Simulation summary

yttrium monotelluride (Fm-3m), at the lattice parameters of LaTe by PBE (remark: without LO-TO splitting) => highest optical phonon frequency at Γ 114 cm-1
molybdenum ditelluride, nanosheet by LDA (remark: without LO-TO splitting) => highest optical phonon frequency at Γ 300 cm-1
SbInSe$_{2}$Te, nanosheet, biaxially strained in plane by +2% by PET-OMAD-S (machine-learned potential) (remark: without LO-TO splitting) => highest optical phonon frequency at Γ 183 cm-1
TaCu5 (R-3c) by MACE-MPA-0 (machine-learned potential) (remark: without LO-TO splitting) => highest optical phonon frequency at Γ 209 cm-1
lithium bromide, nanosheet by PBE+D4 (remark: without LO-TO splitting) => highest optical phonon frequency at Γ 327 cm-1
TaZrSiN (R3m) by LDA (remark: without LO-TO splitting) => highest optical phonon frequency at Γ 554 cm-1
mercury sulfide (P6$_{3}$mc), (0001)-plane biaxial strain: +1.5% by WC (remark: without LO-TO splitting) => highest optical phonon frequency at Γ 287 cm-1 [lab value: unstrained HgS (P3121): highest zone-centre phonon = 342 cm⁻¹ (Raman and infrared spectroscopy)]
GaAlNP (Pmm2) by PET-MAD-S 1.6 (machine-learned potential) (remark: without LO-TO splitting) => highest optical phonon frequency at Γ 576 cm-1